Within MS2, CsBa2SnS4Cl (space group P21/c) is found to have an a-axis lattice constant of 10.034 Å, a unit cell dimension b of 8.906 Å, a c of 12.662 Å and an angle β between lattice vectors a and c of 90.95 °. c-Zr3N4 (space group I-43d, no. 220) was studied in PBE0, where its a-axis lattice constant equals 6.742 Å. As measured, it has a = 6.74 Å (powder).